First-principles data

With WC, we obtain for RhPt2Te6 (C2/m) a calculated band gap E_g of 0.00 eV. Calculations on BiNiO3 (bismuth nickelate) (P4mm, tetragonal) with LDA yield a calculated band gap E_g of 0.00 eV. Experimentally, BiNiO3 (triclinic distorted perovskite, P-1) has a band gap of 1.1 eV (powder, soft X-ray emission and absorption). Calculations on GaInAsBi (P3m1) with HSE yield a calculated band gap E_g of 0.00 eV. With HSE, we obtain for hexagonal chromium disilicide (-1.2% [0001] uniaxial strain) a calculated band gap E_g of 1.39 eV. As measured, unstrained CrSi2 (P6222) has a band gap of 0.35 eV. With HSE06@PBE, we obtain for wurtzite ZnSe (P63mc) a calculated band gap E_g of 2.40 eV. In the lab, it shows a band gap of 2.8 eV (wurtzite, 0 K, direct). Calculations on the gallium aluminum antimonide GaAl2Sb3 (P3m1, trigonal) (under 1 GPa) with PW91 yield a calculated band gap E_g of 0.57 eV. With LDA, we obtain for cubic diamond (carbon) a calculated band gap E_g of 4.17 eV. As measured, C (Fd-3m) has a band gap of 5.48 eV (diamond, 0 K). Calculations on Zr2N2S (Immm, orthorhombic) with revPBE yield a calculated band gap E_g of 1.63 eV. As measured, Zr2N2S (P63/mmc) has an optical gap of 2.9 eV (film, nanostructure, 99 nm, ellipsometry). With GFN1-xTB (tight binding), we obtain for CSi5N8 (I-4, tetragonal) (-0.5% [001] uniaxial strain) a calculated band gap E_g of 2.92 eV. With rev-vdW-DF2, we obtain for ReVS3Se (P3m1, trigonal) (in the WReS3Se lattice) a calculated band gap E_g of 0.00 eV. With GGA-PBEsol, we obtain for ordered Mg0.25Cd0.25Zn0.5O (P3m1, trigonal) ((0001) in-plane biaxial strain of +1.5%) a calculated band gap E_g of 0.41 eV. With RPBE, we obtain for cubic BZO (Pm-3m, cubic) a calculated band gap E_g of 3.14 eV. When it is measured, the band gap is 4.74 eV (cubic perovskite, UV-visible transmittance). Calculations on an isolated sheet of molybdenum rhenium selenide MoReSe4 (in the MoReS4 lattice) with r²SCAN yield a calculated band gap E_g of 0.00 eV. With GFN1-xTB (tight binding), we obtain for Ge2C3 (R-3m) (at 3 GPa) a calculated band gap E_g of 0.00 eV. With MS2, we obtain for ThRu2Ga2 (I4/mmm) a calculated band gap E_g of 0.00 eV. With HSE06@PBE, we obtain for rutile GeO2 (P42/mnm) a calculated band gap E_g of 2.96 eV. In the lab, it shows a band gap of 4.68 eV (rutile). Calculations on YTaO4 (yttrium tantalate) (P-4m2, tetragonal) with r²SCAN yield a calculated band gap E_g of 2.82 eV. In experiments on YTaO4 (P2/c), the optical gap is 5.1 eV (at an unstated temperature, from absorption and luminescence, on a powder). Calculations on the lithium cadmium tin sulfide Li2CdSnS4 (Pmn2_1, orthorhombic) with PBE0@PBE yield a calculated band gap E_g of 3.74 eV. As measured, it has a band gap of 3.26 eV (orthorhombic). With r2SCAN+D3(BJ), we obtain for Al8Se5S3 (Cm) a calculated band gap E_g of 1.56 eV. Calculations on ordered In0.5Al0.5N (P3m1, trigonal) with GGA-PBEsol yield a calculated band gap E_g of 0.25 eV. Measurements on In0.5Al0.5N (alloy, wurtzite, P63mc) find an optical gap of 2.56 eV (film, sputtered on sapphire, degenerate n-type 10^20-10^21 cm-3, Burstein-Moss shifted). Calculations on the rubidium gold selenide RbAuSe (Cmcm, orthorhombic) ((100) in-plane biaxial strain of +2.4%) with HSE06@PBE yield a calculated band gap E_g of 2.58 eV. With HSEsol, we obtain for ordered Mg0.25Zn0.75O (Pmc2_1, orthorhombic) (Pmc21 atomic arrangement with 33% mixed pairs) a calculated band gap E_g of 2.76 eV. Experimentally, Mg0.25Zn0.75O (alloy, wurtzite, P63mc) has a band gap of 3.8 eV (film, 300 K, optical absorption). Calculations on the thallium copper titanium nitride TlCuTiN2 (P-4m2, tetragonal) with r²SCAN yield a calculated band gap E_g of 0.00 eV. Calculations on InGaPAs (R3m) (+0.75% biaxial strain in the (0001) plane) with PBE0@PBE (remark: doubtful: a single step from semilocal orbitals may not be sound here) yield a calculated band gap E_g of 1.05 eV.